First-principles data

r²SCAN+rVV10 gives tetragonal AgBiSe2 (No. 141) a V/N of 24.6 Å^3/atom. As measured, AgBiSe2 (R-3m) has a volume of 24.77 Å³/atom (diffraction).